Formula & Symmetry & Case & Method & Remark & Result & expt. \\
\hline
HfBaAs2O8 & C2/m & at the lattice parameters of BaHfP2O8 & DFT-r2SCAN & - & softest optical mode frequency at q = 0 (negative if unstable) -56.23 cm-1; mean electronic dielectric constant ε∞ 3.111; mean long-wavelength refractive index 1.764 & - \\
SbAs3O2S4 & Cm & - & DFT (LDA) & doubtful: it includes the strain energy of another functional's geometry & energy relative to the composition-weighted average of As2OS2 and Sb2OS2 in their Cmc21 forms 21.44 meV/atom & - \\
Pt9CdIn2 & P-3m1 & - & DFT-PBEsol & - & K0 228 GPa & - \\
Ga3Al2As5 & I-4m2 & - & DFT-r2SCAN & - & atomic volume 22.8 Å³/atom & - \\
Bi2BaO4 & Cmcm & - & SCAN+rVV10 & doubtful: it includes the strain energy of another functional's geometry & formation energy -1.70 eV/atom & - \\
Sc2NbVSi2 & P-4m2 & - & DFT-HSE06 & doubtful & atomic volume 17.6 Å³/atom & - \\
Al3Pt & Pm-3m & - & DFT-HSE06 & - & atomic volume 14.9 Å³/atom & - \\
Ag2SO2 & Fdd2 & - & AM05 & - & N(E) within ~0.4 eV of EF 0.478 states/eV per atom & - \\
B7P2As3Sb2 & R3m & biaxially strained by +3.6% in the (11-20) plane & PET-MAD-S 1.6 (machine-learned potential) & - & softest optical mode frequency at q = 0 (negative if unstable) 62.46 cm-1 & - \\
NiAg7 & Fm-3m & - & DFT-r2SCAN & - & calculated bandgap 0.00 eV & - \\
Mg2Sr3BaAs4 & Cm & - & DFT-HSE06 & - & calculated bandgap 1.69 eV & - \\
CdRh3Ca2 & R-3m & - & DFT-HSE06 & - & formation energy -0.42 eV/atom & - \\
ZnHg2Cd2Se5 & Cm & biaxially strained by +1.5% in the (001) plane & LC-ωPBE & - & atomic volume 26.8 Å³/atom & - \\
Ca2BaS3 & Immm & - & SevenNet-l3i5 (machine-learned potential) & - & formation energy -2.02 eV/atom & - \\
Al5InAs3Sb3 & P3m1 & -1.5% equibiaxial strain in (11-20), other strain components zero & PET-OMAD-S (machine-learned potential) & - & ΔE vs. the undeformed cell 5.212 meV/atom; half-trace of the in-plane stress tensor (compression negative) -2.140 GPa & - \\
8H-ZnS & - & external pressure of 12 GPa & DFT-r2SCAN & doubtful & lattice thermal conductivity perpendicular to the c axis at room temperature 26.22 W/m·K & ZnS (wurtzite, P63mc) at ambient pressure: thermal conductivity 27 W/(m K) (in the basal plane) \\
IrPbRbH6 & F-43m & - & LC-ωPBE & - & calculated min. direct gap 8.029 eV & - \\
Sc2Ge2Te7 & C2/m & - & DFT-PBEsol & - & N(E) within ~0.4 eV of EF 0.447 states/eV per atom; arithmetic mean of the Voigt and Reuss shear moduli 10.36 GPa; E_Hill 27.65 GPa; Poisson's ratio (Voigt–Reuss–Hill average) 0.334; aggregate compressional wave velocity VP 2.847 km/s; shear sound speed (polycrystalline) 1.421 km/s & - \\
Cd2PbRb2Se4 & C2/m & - & DFT-r2SCAN & - & atomic volume 31.6 Å³/atom & - \\
Al3PAsSb & C2221 & - & WC & doubtful: it includes the strain energy of another functional's geometry & formation energy -0.37 eV/atom & - \\
Cd5SSe4 & R3m & - & DFT (LDA) & - & hole effective mass (harmonic mean over directions) 0.125 m₀; arithmetic mean of the Voigt and Reuss shear moduli 16.82 GPa; E_Hill 45.99 GPa; elastic stiffness coefficient c11 85.24 GPa; elastic stiffness coefficient c12 46.10 GPa & - \\
GaAlNAs & Pmn21 & - & vdW-DF3-opt2 & - & calculated bandgap 0.00 eV & - \\
IrMoTa2 & Fm-3m & - & DFT-r2SCAN & - & mass density 16.60 g cm⁻³; average nearest-neighbour interatomic distance 2.764 Å; cell parameter a 6.384 Å; ⟨d⟩ from the Mo site to its 8 NNs 2.764 Å & - \\
Ga3Os & P42/mnm & biaxially strained by -1.2% in the (001) plane & PET-OMat-S (machine-learned potential) & - & atomic volume 18.3 Å³/atom & - \\
InGeSb & P63mc & - & PET-MAD-S 1.6 (machine-learned potential) & - & elastic stiffness coefficient c44 23.60 GPa; Poisson's ratio (Voigt–Reuss–Hill average) 0.261; aggregate compressional wave velocity VP 2.948 km/s; shear sound speed (polycrystalline) 1.676 km/s; ΘD (elastic) 184.4 K & - \\
Ba3Mg2Zn & P4/mmm & - & DFT-PBEsol & - & elastic stiffness coefficient c33 27.33 GPa; elastic stiffness coefficient c44 19.53 GPa; direction-averaged ωp 3.892 eV; bare in-plane plasma frequency ωp,ab 4.032 eV; c-axis unscreened plasma energy 3.597 eV; product of resistivity and electron mean free path, averaged over directions 17.38 10⁻¹⁶ Ω m² & - \\
Pt2ZrSe4Te2 & P3m1 & - & HSE06+D3(BJ) & - & calculated bandgap 0.00 eV & - \\
Ca2BiSbO6 & C2/m & - & Hartree-Fock+SOC & - & softest optical mode frequency at q = 0 (negative if unstable) 59.99 cm-1 & - \\
AlB2-type Ga2Ba & P6/mmm & - & HSE12s & - & softest optical mode frequency at q = 0 (negative if unstable) 78.36 cm-1 & - \\
In4AlP5 & Imm2 & - & DFT-r2SCAN & - & hole effective mass (harmonic mean over directions) 0.236 m₀ & - \\
Sc4Zn3CuSn4 & Imm2 & - & DFT (LDA) & doubtful: it includes the strain energy of another functional's geometry & formation energy -0.50 eV/atom & - \\
SrCO3 & Ama2 & - & DFT-PBEsol & without LO-TO splitting & highest optical phonon frequency at Γ 1527 cm-1 & SrCO3 (Pnma): highest zone-centre phonon 1546 cm⁻¹ (298 K, Raman spectroscopy) \\